monoclinic GeMoSe3Te (space group Pm)
functional: HSE06 hybrid DFT
DOS within ~0.2 eV of EF: 0.270 states/eV per atom

monoclinic AlBi2IS4 (space group C2/m), +1% (001) biaxial strain
functional: DFT (PBEsol)
50th-percentile optical transition energy: 3.745 eV
E(ε) − E(0): 1.211 meV per atom
mean biaxial stress (tension positive): 0.796 GPa

monoclinic Hg4PbSe2Te3 (space group C2/m)
functional: r2SCAN meta-GGA
remark: doubtful: it includes the strain energy of another functional's geometry
formation energy per atom: -0.2 eV/atom

wurtzite BeO (space group P63mc), +5.4% shear strain between [11-20] and [1-100]
functional: MACE-MPA-0 (machine-learned potential)
E(ε) − E(0): 8.455 meV per atom
shear stress component: 7.169 GPa

trigonal Al2C2CrMo3 (space group P3m1)
functional: SevenNet-0 (machine-learned potential)
bulk modulus K: 165 GPa

InGaBi2 (space group Pmm2)
functional: DFT (PBEsol)
total energy with respect to the I-42d-ordered phase: 7.725 meV per atom

tetragonal ordered GaAs0.875Sb0.125 (space group I-42m)
functional: HSE06 hybrid DFT
calculated band gap: 1.2 eV

monoclinic F2H4NiO2 (space group C2/m)
functional: r2SCAN+rVV10
highest spin magnetic moment among all atomic sites: 1.752 μB

Sc2HfZr3Al6 (space group P1)
functional: N12
remark: doubtful: it includes the strain energy of another functional's geometry
formation energy per atom: -0.4 eV/atom

monoclinic C3Cl3N3 (space group C2/c)
functional: rMS-RPBEl
calculated lowest direct band-gap energy E_dir: 4.331 eV

In3Al3Se2Te4 (space group Cm), -0.5% biaxial strain in the (001) plane
functional: rev-vdW-DF2
atomic volume: 32 Å^3/atom

triclinic PtS4Zr (space group P-1)
functional: LAK
remark: doubtful: it includes the strain energy of another functional's geometry
formation energy per atom: -1.1 eV/atom

ScPt2Ni (space group I4/mmm)
functional: DFT-LDA
DOS within ~0.2 eV of EF: 1.276 states/eV per atom
Fermi velocity averaged over the Fermi surface: 2.166 10⁵ m/s
spin polarisation near the Fermi level: -18.47 %
highest spin magnetic moment among all atomic sites: 0.174 μB

PtN2 (space group Pa-3), +0.8% biaxial strain in the (001) plane
functional: HISS
calculated lowest direct band-gap energy E_dir: 3.351 eV

rhombohedral Fe3Mn2Pt3 (space group R-3m)
functional: PET-OMat-S (machine-learned potential)
remark: not the ground state
bulk modulus K: 152 GPa

PdGaSn (space group R3m)
functional: r2SCAN meta-GGA
formation energy per atom: -0.2 eV/atom

cubic GaMn2Nb (space group Fm-3m), (110)-layered antiferromagnetic order
functional: r2SCAN meta-GGA
net magnetization: 0.0 μB per atom

orthorhombic Cu5Mo (space group Cmmm)
functional: DFT (PBEsol)
formation energy per atom: 0.2 eV/atom

Cr3NbHf2N6 (space group P3m1)
functional: r2SCAN meta-GGA
net magnetization: 0.6 μB per atom

rhombohedral C3H12AlN (space group R3m), under 3 GPa
functional: DD-RSH-CAM
calculated lowest direct band-gap energy E_dir: 8.863 eV

trigonal S6SnTaTi (space group P3m1)
functional: optB88-vdW
DOS within ~0.2 eV of EF: 0.323 states/eV per atom

rhombohedral Ag3F3O3Te (space group R3)
functional: DFT (PBEsol)
formation energy per atom: -0.9 eV/atom

tetragonal As4CdGa2Si (space group I-42m)
functional: DFT (PBEsol)
CBM effective mass: 0.03 m_0

hexagonal Si2Y, under uniaxial strain of +2% in the [0001] direction
functional: r2SCAN meta-GGA
atomic volume: 19 Å^3/atom
experimental value: unstrained Si2Y (P6/mmm): volume 17.53 Å³/atom (diffraction)